Crystal & Symmetry & Case & Theory & Remark & Result & experiment \\
\hline
GaAlAsBi & Pmm2 & +2% uniaxial strain along [001] & r2SCAN & - & average volume per atom 27 A^3/atom & - \\
Fe & Fm-3m, No. 225 & - & PBEsol & doubtful & total magnetic moment per atom 0.4 μB per atom & Fe (Im-3m): saturation moment per atom = 2.22 μB (magnetization) \\
C & Fd-3m & - & r2SCAN & - & mass density 3.546 g/cc; mean nearest-neighbour (NN) spacing 1.540 Å; lattice parameter a 3.557 Å; average of the 4 shortest interatomic distances from the C site 1.540 Å & density = 3.5 g/cm³ (diamond (bort)), a = 3.56 Å (diamond) \\
ZrSi5C6 & P3m1 & - & PET-OMAD-S (machine-learned potential) & - & average volume per atom 11 A^3/atom & - \\
ZnBi2TiO6 (zinc bismuth titanium oxide) & P4mm, No. 99 & - & HSE06 & - & calculated direct gap E_g,dir 3.309 eV & - \\
KScTi2O6 (potassium scandium titanium oxide) & Amm2, No. 38 & - & SevenNet-l3i5 (machine-learned potential) & - & average volume per atom 12 A^3/atom & - \\
Fe2CoPtNi4 & Pmm2 & +1.5% uniaxial strain along [010] & PBEsol & - & D(E) averaged from about 0.2 eV below to about 0.2 eV above E_F 0.683 states/eV per atom; spin polarization near E_F -52.19 %; largest on-site spin moment 2.884 μ_B; strain energy 1.654 meV per atom; axial stress under uniaxial loading (tensile positive) 3.227 GPa & - \\
cubic perovskite SrNbO3 & Pm-3m, No. 221 & +0.75% biaxial strain in the (110) plane & PET-OMat-S (machine-learned potential) & - & average volume per atom 14 A^3/atom & unstrained SrNbO3 (Pnma): volume = 13.07 Å³/atom (diffraction) \\
w-BN & - & +1.2% uniaxial strain along [1-100] & revPBE & - & average volume per atom 6 A^3/atom & unstrained BN (F-43m): volume = 5.91 Å³/atom (diffraction) \\
LiMg3 & Fm-3m & - & PBE & - & D(E) averaged from about 0.2 eV below to about 0.2 eV above E_F 0.323 states/eV per atom; ⟨v_F⟩ 10.13 10⁵ m/s & - \\
In2AlPAs2 & I-4m2, No. 119 & - & LDA & without LO-TO splitting & top zone-centre optical mode 362 cm⁻¹ & - \\
2H-AgGaO2 & P6_3/mmc, No. 194 & - & WC & - & calculated direct gap E_g,dir 2.026 eV & AgGaO2 (β, Pna21): band gap = 2.1 eV \\
TaV2W3 intermetallic & Cmmm, No. 65 & +0.75% uniaxial strain along [100] & LDA & - & first-shell V bond distance (max.) 3.124 Å; average lateral strain -0.260 % & - \\
beta-HgS & - & - & MACE-MPA-0 (machine-learned potential) & - & longitudinal wave speed c_L in a polycrystal 3.105 km/s; transverse wave speed c_T in a polycrystalline solid 1.459 km/s; elastic-constant Debye temperature T_D 162.7 K & HgS (cinnabar, P3121): longitudinal speed of sound = 2.4 km/s, transverse speed of sound = 1.27 km/s; HgS (phase not stated): Debye temperature = 152 K (calorimetric, extrapolated to 0 K) \\
wurtzite BP & P63mc & +1% biaxial strain in the (0001) plane & PBE & - & lattice parameter a 3.230 Å; c 5.298 Å; mass density 2.898 g/cc; mean nearest-neighbour (NN) spacing 1.979 Å; shortest P–X distance (X in the first shell) 1.979 Å; first-shell P bond distance (max.) 1.988 Å & unstrained BP (sphalerite, F-43m): density = 2.97 g/cm³ (theoretical (X-ray) density) \\
VSnS2Se2 & P3m1, No. 156 & -1.6% biaxial strain in the (0001) plane & rev-vdW-DF2 & - & average volume per atom 21 A^3/atom & - \\
Ag2I3 (silver iodide) & R-3c, No. 167 & - & PET-OMAD-S (machine-learned potential) & - & average volume per atom 30 A^3/atom & - \\
14H-SiC & - & +0.75% biaxial strain in the (10-10) plane & GFN1-xTB (tight binding) & - & calculated direct gap E_g,dir 2.857 eV & unstrained SiC (3C, F-43m): smallest direct gap = 5.8 eV (X5v-X1c critical point transition, assigned with band calculation, reflectivity) \\
Hf2ZrTiO8 & Cmm2 & -3% uniaxial strain along [100], other dimensions held & HSE06 & - & calculated VBM–CBM gap 4.3 eV & - \\
CoFe intermetallic & Fd-3m, No. 227 & - & r²SCAN+rVV10 & - & total magnetic moment per atom 2.3 μB per atom & CoFe (CsCl type (B2), Pm-3m): saturation moment per atom = 2.35 μB (atomically ordered) \\
ThAl2 intermetallic & P6/mmm, No. 191 & -1.2% uniaxial strain along [0001] & LDA+SOC & - & average volume per atom 22 A^3/atom & unstrained ThAl2 (P6/mmm): volume = 23.13 Å³/atom (diffraction) \\
In2O & Pn-3m & - & r²SCAN+D3(BJ) & - & average volume per atom 21 A^3/atom & - \\
Nd5Pr3Ni2Cd2 & F-43m & - & PBE & - & average volume per atom 28 A^3/atom & - \\
SiSn & P-3m1, No. 164 & - & PBEsol & - & D(E) averaged from about 0.2 eV below to about 0.2 eV above E_F 0.295 states/eV per atom & - \\
W2S3Se & P3m1 & - & LDA & - & calculated VBM–CBM gap 0.0 eV & - \\
cubic ZrO2 & - & - & PBEsol & - & average volume per atom 11 A^3/atom & volume = 11.34 Å³/atom (diffraction) \\
Ba4Zr3TaO12 & Im-3m & - & MACE-MPA-0 (machine-learned potential) & - & average volume per atom 15 A^3/atom & - \\
In2GaPAs2 & Cm & - & rSCAN & doubtful: it includes the strain energy of another functional's geometry & heat of formation -0.4 eV atom⁻¹ & - \\
Ba2ZrSnO6 & P4/mmm & - & rigid-ion Morse (force field) & - & average volume per atom 14 A^3/atom & - \\
NaCuBr2 (sodium copper bromide) & P4/mmm, No. 123 & - & LDA & - & heat of formation -1.1 eV atom⁻¹ & - \\
Na2Se & P63/mmc & - & WC & - & average volume per atom 23 A^3/atom & Na2Se (Fm-3m): volume = 26.31 Å³/atom (diffraction) \\
AgInCuSn intermetallic & Pm, No. 6 & at 1.5 GPa & PBEsol & - & D(E) averaged from about 0.2 eV below to about 0.2 eV above E_F 0.343 states/eV per atom & - \\